Simulation summary

Task: estimate the HSE06 hybrid DFT result for trirutile ZnSb2O6.
Answer: calculated least direct gap 2.77 eV
In experiments on ZnSb2O6 (P42/mnm), the band gap is 3.31 eV (single crystal, 295 K, UV-vis absorption edge).

Task: estimate the HSE06 hybrid DFT result for the potassium zinc tin selenide K2ZnSnSe4 in I-42m.
Answer: calculated least direct gap 2.81 eV and calculated band gap with spin-orbit coupling 2.67 eV

Q: What does DFT (PBEsol) give for a (20-1)-oriented surface of indium hafnium nitride InHf6N3 in P21/m?
A: The work function is 4.12 eV.

Q: What does r2SCANh give for Ga24Ge5SiO48 in P2/m?
A: The calculated band gap with spin-orbit coupling is 4.11 eV, the density is 5.65 g/cm³ and the energy above competing phases is 12 meV/atom.

Q: What does r2SCAN+rVV10 give for a (01-12)-oriented surface of lithium tantalum fluoride LiTaF6 in R-3?
A: The semilocal electron affinity is 3.85 eV and the semilocal ionisation energy is 10.96 eV.

Q: What does HSE06 hybrid DFT give for ZnAlON in Pca21?
A: The calculated band gap is 3.64 eV.

Task: estimate the the study of a defect in DD-RSH-CAM (with r2SCAN's lattice and size correction) result for a vacant As site in CdGa4As4Se in R3m.
Answer: defect's acceptor level by DD-RSH-CAM, above the valence-band top 1.20 eV, distance of the anion vacancy's deepest level from a band edge, by DD-RSH-CAM 0.26 eV and defect's donor level by DD-RSH-CAM, below the conduction-band bottom 0.26 eV

Task: estimate the r2SCAN+U+rVV10 result for NdVO3 in Pnma.
Answer: density 6.85 g/cm³ and energy above competing phases -123 meV/atom
In experiments on it, the density is 6.868 g/cm³ (perovskite, from unit-cell volume).

Task: estimate the r2SCAN meta-GGA result for Zr5Si2Sb2 in Cmce.
Answer: shear modulus 32 GPa and Young's modulus 87 GPa

Q: What does r2SCAN meta-GGA give for intermetallic CeMnSn in C2/m?
A: The formation energy is -0.32 eV per atom.

Q: What does r2SCAN+rVV10 give for the (111) surface of ZrSnO4 in P2/c?
A: The surface energy is 1.53 J/m².

Q: What does r2SCAN meta-GGA give for a neutral vacant S site in silver zinc tin sulfide Ag2ZnSnS4 in I-42m (sulfur chemical potential at its upper limit)?
A: The formation energy is 1.54 eV.

Task: estimate the r2SCAN+rVV10 result for RhTe7Se32 in P1.
Answer: density 4.85 g/cm³, energy above competing phases 131 meV/atom, cohesive energy 2.65 eV/atom and states at Fermi level 0.12 per eV per atom

Task: estimate the an optimally tuned hybrid (PBE-based, with a spin-orbit correction) result for the silver zinc gallium sulfide AgZnGaS3 in Cm.
Answer: calculated excess of the least direct gap over the band gap, by the optimally tuned hybrid 0.04 eV

Task: estimate the r2SCAN meta-GGA result for the intermetallic Mn5Co3(310) surface in Im-3m.
Answer: surface energy 2.29 J/m²

Task: estimate the r2SCAN+rVV10 result for Cs2MgBr4 in I4/mmm.
Answer: formation energy -1.94 eV per atom

Task: estimate the r2SCAN meta-GGA result for Gd2ZrO5 in C2/c.
Answer: density 7.17 g/cm³, energy above competing phases 64 meV/atom and cohesive energy 7.19 eV/atom

Q: What does r2SCAN+rVV10 give for intermetallic Mg3Pt5 in Cmmm?
A: The density is 14.34 g/cm³, the energy above competing phases is 3 meV/atom, the cohesive energy is 5.25 eV/atom and the states at Fermi level is 0.48 per eV per atom.

Q: What does r2SCAN meta-GGA give for InSbO4 in P2/c (spin-unpolarized)?
A: The formation energy is -1.71 eV per atom.

Q: What does r2SCAN meta-GGA give for the intermetallic Ti2MoPb(331) surface in Fm-3m?
A: The surface energy is 1.55 J/m².

Q: What does r2SCAN meta-GGA give for the zinc cobalt tungsten nitride Zn17CoW18N36 in P-3m1 (remark: the magnetic order is undecided)?
A: The largest atomic moment is 2.44 μB, the magnetisation is 0.00 T and the lead of parallel spins over the best other order is -1 meV per magnetic atom.

Q: What does r2SCAN meta-GGA give for BiMg2O2(PO4) in Cmcm?
A: The volume is 12.3 Å³ per atom.
Experimentally, BiMg2O2(PO4) (Pnma) has a volume of 12.25 Å³/atom (diffraction).

Task: estimate the r2SCAN meta-GGA result for ErRhSn in P-62m.
Answer: formation energy -0.97 eV per atom

Task: estimate the r2SCAN+rVV10 result for the AgCuZnSnTe4(102) surface in I-4 (remark: may be polar).
Answer: surface energy 0.49 J/m²

Task: estimate the RPBE result for a (100)-oriented surface of lithium strontium germanide LiSr2Ge3 in Pnnm (slab: large).
Answer: adsorption energy of H by RPBE -0.343 eV

Task: estimate the r2SCAN+rVV10 result for intermetallic SrRhBi2 in Cmcm.
Answer: net magnetic moment 0.00 μB per atom

Q: What does HSE06 with spin-orbit coupling give for intermetallic YPtBi in F-43m?
A: The narrowing of HSE06's band gap by spin-orbit coupling is 0.00 eV.

Q: What does r2SCAN meta-GGA give for intermetallic Hf4Co2Cd5 in P2/m?
A: The shear modulus is 43 GPa and the Young's modulus is 111 GPa.

Task: estimate the the study of a defect (r2SCAN, against HSE06's band edges) result for Ag on Mg's site in MgBeSi2P4 in I-4.
Answer: defect's formation energy in mid-gap, under the growth that favours it 0.58 eV and defect's formation energy in mid-gap on its cheapest site, under the growth that favours it 0.58 eV

Task: estimate the r2SCAN meta-GGA result for the TaSiAs(100) surface in P4/nmm.
Answer: adsorption energy of whole H2 in r2SCAN -0.45 eV

Q: What does r2SCAN meta-GGA give for the barium bismuth rhodium fluoride Ba8BiRh7F40 in P-1?
A: The net magnetic moment is 0.00 μB per atom.

Q: What does r2SCAN meta-GGA give for Sc16Ge15RuO56 in R-3m?
A: The density is 5.23 g/cm³, the energy above competing phases is 8 meV/atom and the cohesive energy is 6.01 eV/atom.